Calculated properties

DFT-HSE06 predicts that Cd2 Hg1 Se6 Zn3 (P3m1) (at the lattice parameters of Cd2HgZn3S6) has a mean distance to the closest neighbouring atom of 2.420 Å and an average Se-site bond length (4 nearest neighbors) of 2.457 Å. DFT (LDA) predicts that α-tin monosulfide (under 1.5 GPa pressure) has an atomic volume of 22.0 Å³/atom. In experiments on SnS (Pnma) at ambient pressure, the volume is 24.19 Å³/atom (diffraction). DFT-HSE06 predicts that NbMoRuC (P-6m2) has an atomic volume of 13.1 Å³/atom. BEEF-vdW gives Mg1 O2 Rb2 (Ibam) a VRH shear modulus G of 11.13 GPa, a VRH Young's modulus of 29.88 GPa, a Poisson's ratio from the Hill-averaged bulk and shear moduli of 0.342, a vL (polycrystal) of 3.541 km/s and a shear sound speed (polycrystalline) of 1.735 km/s. r²SCAN+rVV10 predicts that Fe6 Ge1 Sn1 (P4/mmm) has an atomic volume of 13.0 Å³/atom. PET-OMat-S (machine-learned potential) predicts that Ag1 Mg6 Zn1 (I4/mmm) has an atomic volume of 20.6 Å³/atom. rigid-ion Morse (force field) predicts that orthorhombic perovskite barium titanate ([010]–[001] shear strain: +3%) (remark: doubtful) has an E_strain of 1.748 meV per atom and a shear stress component of 1.460 GPa. PET-OMat-S (machine-learned potential) gives Al1 H1 N1 Na1 (P63mc) an enthalpy of formation of -0.71 eV atom⁻¹. DFT-r2SCAN gives As2 Cs1 K2 Mg1 Rb1 (R3m) a directionally averaged hole effective mass (harmonic mean) of 1.726 m_e. DFT (LDA) predicts that Al3 Ga1 N4 (P3m1) has an atomic volume of 10.5 Å³/atom. MACE-MPA-0 (machine-learned potential) gives Cs2 H5 K1 O1 Zr1 (I4mm) (uniaxially strained by -0.5% along [100]) an E_strain of 0.047 meV per atom and a σ (uniaxial, tension positive) of -0.143 GPa. DFT (LDA) predicts that Hf3SSeTe4 (P3m1) (remark: doubtful: it includes the strain energy of another functional's geometry) has an enthalpy of formation of -0.99 eV atom⁻¹.